First-principles data

In3Ga4Sb3As4 (R3m), (10-10) in-plane biaxial strain of -3%; PET-MAD-S 1.6 (machine-learned potential); volume 26.8 Å3/atom
Ta6PdPt (Pm-3), -1.6% uniaxial strain along [111]; DFT (r2SCAN); volume 17.2 Å3/atom
Zr-Pd-Au-Ga compound Zr2PdAuGa2 (P3m1), P3m1 chemical order, 25% hetero-pairs; DFT (PBEsol); volume 17.2 Å3/atom
magnesium aluminum boride (Mg3AlB8) (P6/mmm); DFT (r2SCAN); volume 9.2 Å3/atom
Ag4Zn2TiGeTe8 (C2); DFT (r2SCAN); volume 30.6 Å3/atom
chromium rhodium germanide (CrRh2Ge) (I4/mmm); DFT (PBEsol); volume 13.3 Å3/atom
gamma′-Ni3Al (Pm-3m); DFT (LDA) (remark: doubtful); volume 10.6 Å3/atom
chromium indium fluoride (CrInF6) (R-3); DFT (PBEsol); volume 13.1 Å3/atom
Cd4BeSTe4 (R3m); PET-OMAD-S (machine-learned potential); volume 29.7 Å3/atom
Hf-Zn-Ga compound Hf4Zn2Ga5 (P2/m); DFT (PBEsol); volume 17.0 Å3/atom
Cu4As6N12O (I-43m), pressurized to 6 GPa; DFT (PBEsol); volume 12.2 Å3/atom
CsRb2Au3Sb2 (R-3m); DFT (PBEsol); volume 32.8 Å3/atom
La3Mg4Lu (P4/mmm), +0.75% biaxial strain in the (001) plane; DFT (r2SCAN); volume 30.1 Å3/atom
Pt-Au-Ag compound PtAuAg2 (R-3m), -1.2% [0001] uniaxial strain; DFT (PBEsol); volume 16.1 Å3/atom
Ca-In-Pb compound CaIn2Pb (P4/mmm); LAK; volume 29.2 Å3/atom
A15 V3Ir (Pm-3n), +2.4% biaxial strain in the (110) plane; MACE-MPA-0 (machine-learned potential); volume 13.8 Å3/atom; vs experiment: unstrained V3Ir (Pm-3n): volume = 13.70 Å³/atom (diffraction)
zirconium niobium molybdenum carbide (ZrNb2MoC4) (R-3m); DFT (r2SCAN); volume 11.4 Å3/atom
Hf-Fe-Al compound HfFe2Al (Fm-3m); SevenNet-0 (machine-learned potential); volume 13.6 Å3/atom
CaSF6 (C2/m); DFT (PBEsol); volume 15.6 Å3/atom
CdZnS2 (P-4m2), +1.6% biaxial strain in the (110) plane; Stillinger-Weber (force field); volume 22.5 Å3/atom
W-Rh-Cu-Ni compound W2Rh4CuNi (P4/nmm); DFT (PBEsol); volume 13.4 Å3/atom
La2Au4Zn2AlGa (C222); r2SCAN+SOC; volume 20.8 Å3/atom
HfSn3S4Se2Te2 (Cm); rev-vdW-DF2; volume 26.5 Å3/atom
FeIn2SnO6 (R-3), spins ferromagnetic; BEEF-vdW; volume 13.1 Å3/atom